Calculated properties

crystal & symmetry & case & experiment & functional & remark & result \\
\hline
Sr$_4$Te$_3$Se & Pm-3m & - & - & PET-OMAD-S (machine-learned potential) & - & volume 34.5 Å³ per atom \\
Ag$_2$Nb$_2$N$_3$F$_3$ & C2 & - & - & GGA-PBEsol & - & electron effective mass 1.69 electron masses \\
HfZr$_3$Nb$_2$C$_3$N$_3$ & Pm & - & - & GGA-PBEsol & - & mean distance from Hf to its 6 nearest neighbours 2.272 Å; mean distance from Zr to its 6 nearest neighbours 2.279 Å \\
willemite-II Si3N4 & I-43d & Ge substituting for Si, 1 in 12 & - & GGA-PBEsol & - & substitution energy 2.38 eV \\
WMoO$_6$ & Amm2 & - & - & rev-vdW-DF2 & - & lattice constant a 3.764 Å; lattice constant b 3.778 Å; lattice constant c 14.32 Å \\
MgZn$_3$O$_4$ & Pm-3m & - & MgZn3O4 (alloy, P63mc): band gap 3.83 eV (film, optical absorption) & HSE & - & computed band gap 2.74 eV \\
LiCrO2 & C2/m & - & LiCrO2 (R-3m): ordered moment 2.68 μB (for Cr, give or take 0.13) & r²SCAN & - & largest spin moment on one atom 2.394 μB \\
α-quartz silica & P3$_1$21 & (0001)-oriented surface, 9.2 Å film & SiO2 (quartz, P3121): mean surface energy 0.78 J/m² (powder) & SevenNet-0 (machine-learned potential) & - & surface energy 2.20 J/m² \\
LiVO$_3$ (lithium metavanadate) & R-3 & - & LiVO3 (C2/c): band gap 3.1 eV (powder, 295 K, diffuse reflectance) & rSCAN & - & computed widest gap near the Fermi level 2.837 eV; computed gap between filled and empty levels 2.837 eV \\
Pt3SeS5 & R3 & sheet, 1 layer & - & optB88-vdW & doubtful: it includes the strain energy of another functional's geometry & formation energy -0.40 eV per atom \\
InGa$_4$As$_5$ & R3m & (11-20)-oriented surface, 4.1 Å film & - & GGA-PBE & - & surface energy 0.39 J/m² \\
NbTe$_4$ (niobium tetratelluride) & P4/mcc & (110)-oriented surface, 14.0 Å film & - & PET-OMat-S (machine-learned potential) & - & surface energy 0.09 J/m² \\
TaSi$_4$C$_5$ & P3m1 & N-for-C substitution (site 3 of 5), 1 in 20 & - & GFN1-xTB (tight binding) & - & density of states within about 0.4 eV of the Fermi level 0.225 states/eV per atom \\
Hf$_2$ZrTaSe$_8$ & C2/m & freestanding sheet, 1 layer & - & PBE+D3(BJ) & - & mean distance to the nearest neighbour 2.640 Å; height between the outermost atoms 3.258 Å; lattice constant a 3.656 Å; lattice constant b 12.68 Å \\
WRuO4 & P-421m & - & - & GGA-PBEsol & - & lattice constant a 4.758 Å; lattice constant c 5.669 Å \\
V$_6$BiSb$_3$ & R3m & - & - & r²SCAN & - & computed band gap 0.00 eV \\
Pb$_2$SSe & P2/m & (110)-oriented surface, 11.0 Å film & - & GGA-PBEsol & - & ionization energy 4.80 eV \\
RhIrO$_4$ & Cmmm & (100)-oriented surface, 6.4 Å film & - & revPBE & - & computed band gap 0.00 eV \\
GaAl5As6 & C2/m & neutral Ga-on-Al antisite (site 2 of 3), 36-atom cell, from the pure elements & - & PET-OMat-S (machine-learned potential) & - & formation energy 0.48 eV \\
CoNiSe$_4$ & P2/m & - & - & PET-OMat-S (machine-learned potential) & - & bulk modulus 95 GPa \\
Si7Ge & R3 & - & - & Tersoff (force field) & - & volume 18.6 Å³ per atom \\
ZrCl$_4$ (zirconium tetrachloride) & P2/c & - & formation enthalpy -980.52 kJ/mol (polycrystal, 298.15 K, chlorination calorimetry) & GGA-PBE & doubtful: it includes the strain energy of another functional's geometry & formation energy -1.88 eV per atom \\
Ti$_2$Mo$_2$C$_3$ & R3m & neutral Ti vacancy defect (site 2 of 2), 28-atom cell & - & GGA-PBEsol & - & density of states within about 0.4 eV of the Fermi level 0.486 states/eV per atom \\
Co$_2$PtNi$_2$ & R3m & (11-20)-oriented surface, 3.9 Å film & - & MACE-MPA-0 (machine-learned potential) & - & surface energy 2.18 J/m² \\
CaCu$_2$Si$_2$ & I4/mmm & (100)-oriented surface, 6.1 Å film & - & GGA-PBE & - & mean distance to the nearest neighbour 2.489 Å; distance between the film's outermost nuclei 4.415 Å; shortest distance between two atoms 2.341 Å \\
MoReS$_4$ & Cm & - & - & PBE+D3(BJ) & - & formation energy -0.71 eV per atom \\
LuScPCl & R3m & (11-20)-oriented surface, 7.6 Å film & - & GGA-PBEsol & - & work function 3.21 eV \\
MnSb$_2$Se$_4$ & P-1 & neutral Sb self-interstitial, 28-atom cell & - & LDA & not the ground state; doubtful: the cell, or its vacuum, may be too small for this result & density of states within about 0.4 eV of the Fermi level 0.167 states/eV per atom; spin polarisation near the Fermi level 64.45 % \\
GeSiO4 & P21212 & - & - & HSE & - & computed smallest direct gap 4.782 eV \\
CoNiB$_2$ & Amm2 & (010)-oriented surface, 5.8 Å film & - & GGA-PBEsol & - & surface energy 3.17 J/m² \\
GaAlP2 & P3m1 & (11-20) surface, 7.7 Å film & - & TPSS & - & ionization energy 5.74 eV \\
orthorhombic palladium monosilicide & - & - & - & GGA-PBEsol & - & density of states within about 0.4 eV of the Fermi level 0.274 states/eV per atom \\